With DFT (r2SCAN), we obtain for the (010) surface of CaMg5Sn6 (C2/m) (21.5 Å film) a γ_surf of 0.5 J/m^2. Calculations on the (11-20) HfCu2 surface (P6/mmm) (6.3 Å thick layer) with DFT (PBEsol) yield a γ_surf of 2.2 J/m^2. With SOGGA, we obtain for the (10-10) ScAuIn surface (P-62m) (17.6 Å thick layer) a D(E) averaged from about 0.2 eV below to about 0.2 eV above EF of 0.611 states/eV per atom. Calculations on Ru2BiPb3 (C2/m) with HISS yield a volume per atom of 25 Å3/atom. With DFT (PBEsol), we obtain for Ti2Sn (P63/mmc) an enthalpy of formation of -0.4 eV atom⁻¹. With DFT (LDA), we obtain for a film with its surfaces parallel to the (10-10) planes of copper diselenide (~10 Å thick, outermost Se replaced by S) a vacuum work function of 5.4 eV. Calculations on RhCo2Al3 (P4/mmm) with HSEsol yield a net spin moment of 0.2 μB/atom. With HISS, we obtain for the (11-20) Mo2CSi surface (P-6m2) (4.4 Å thick layer) a calculated Eg of 0.0 eV. With DD-RSH-CAM, we obtain for a potassium dopant on an yttrium site (K_Y) (site 2 of 4) in Ba3Y4O9 (R3) (1 in every 8 substituted) (remark: doubtful) a calculated widest DOS gap near the Fermi level EF of 2.265 eV. In experiments on undoped Ba3Y4O9 (R3), the band gap is 5.59 eV (powder, diffuse reflectance). Calculations on La4NiPt5Mn2Si8 (Fmm2) with DFT (PBEsol) yield a net spin moment of 0.3 μB/atom. With SevenNet-0+D3(BJ) (machine-learned potential), we obtain for the (010) Ba3MgGe2 surface (Ibam) (15.3 Å thick layer) a γ_surf of 0.3 J/m^2. Calculations on a neutral native tin interstitial (Sn_i) in tin monocarbide (P3m1) (supercell of 30 atoms, under carbon-rich conditions) with LAK (remark: doubtful: it includes the strain energy of another functional's geometry) yield a formation enthalpy of 7.9 eV. Calculations on Ga2Al3N4P (R3m) with optB88-vdW yield a D(E) averaged from about 0.4 eV below to about 0.4 eV above EF of 0.073 states/eV per atom. With DFT (PBEsol), we obtain for the (110) surface of RuNi8 (I4/mmm) (10.5 Å film) a vacuum work function of 5.0 eV. Calculations on TiSnPtSe6 (P312) with hybrid DFT (HSE06) yield an average electron effective mass of 0.77 m_0. With DFT (LDA), we obtain for Zr2Ir2NiCuAl2 (P-4m2) a D(E) averaged from about 0.4 eV below to about 0.4 eV above EF of 0.635 states/eV per atom.